Calculated properties

Task: estimate the r2SCAN result for a neutral Sn_Sb center in monoclinic BiSn₂SbSe₅ [No. 8] (36-site supercell).
Answer: mean outward shift of the defect site's first shell of neighbours 0.045 Å and largest shift of a host atom 0.146 Å

Task: estimate the PBEsol result for a Cd_V center in scheelite-type lutetium orthovanadate [No. 88] (1/4 substitution).
Answer: calculated widest gap near the Fermi level 1.855 eV and calculated gap between filled and empty levels 0.000 eV
Experimentally, undoped LuVO4 (I41/amd) has a band gap of 3.76 eV (optical absorption).

Q: What does r2SCAN give for rhombohedral Cu₃Ni₃S₈ [No. 166]?
A: The lattice constant a is 6.776 Å and the lattice constant c is 16.59 Å.

Q: What does OFR2 give for trigonal Ni₂CoTi₂Si₄ [No. 156]?
A: The calculated band gap is 0.00 eV.

Task: estimate the LDA result for a Sn_Pt center in L12 InPt₃ [No. 221] (1/24 substitution) (remark: doubtful: it includes the strain energy of another functional's geometry).
Answer: substitution energy -0.55 eV

Task: estimate the r2SCAN+rVV10 result for monoclinic cobalt monosilicide [No. 14].
Answer: density of states within about 0.4 eV of the Fermi level 0.207 states/eV per atom

Q: What does PBEsol give for Y4NiPd2PtAs4 [Pm]?
A: The formation energy is -1.18 eV/atom.

Task: estimate the EAM (force field) result for the orthorhombic AlTi₄(100) surface [No. 74] (d_slab = 8.8 Å).
Answer: surface energy 1.16 J/m2

Task: estimate the HSEsol result for the tetragonal Al₃Ti₂(110) surface [No. 83] (d_slab = 13.3 Å) (remark: doubtful: it includes the strain energy of another functional's geometry).
Answer: surface energy 2.56 J/m2

Task: estimate the rVV10 result for a neutral Te-on-Sn antisite in SnGeTe3 [P-31m] (30-atom cell).
Answer: density of states within about 0.4 eV of the Fermi level 0.371 states/eV per atom

Q: What does r2SCAN+SOC give for a Ca_La center (6-fold site) in tetragonal Al₂La₃ [No. 127] (1/18 substitution) (remark: doubtful: it includes the strain energy of another functional's geometry)?
A: The substitution energy is 0.39 eV.

Task: estimate the HSE06 result for CaAlSiN3 [P21].
Answer: volume 11.7 Å³/atom

Task: estimate the r2SCAN result for the hexagonal Sn₃NiPt₂La₃(101̄0) surface [No. 189] (d_slab = 13.1 Å).
Answer: surface energy 1.12 J/m2

Q: What does SG4 give for TlSnBr3 [R3c]?
A: The calculated widest gap near the Fermi level is 1.339 eV and the calculated gap between filled and empty levels is 1.339 eV.

Q: What does PBEsol give for Cu2Ni4Pd [Cm]?
A: The volume is 11.3 Å³/atom.

Task: estimate the r2SCAN+rVV10+SOC result for orthorhombic PbZnPt₃Sb [No. 38].
Answer: formation energy -0.33 eV/atom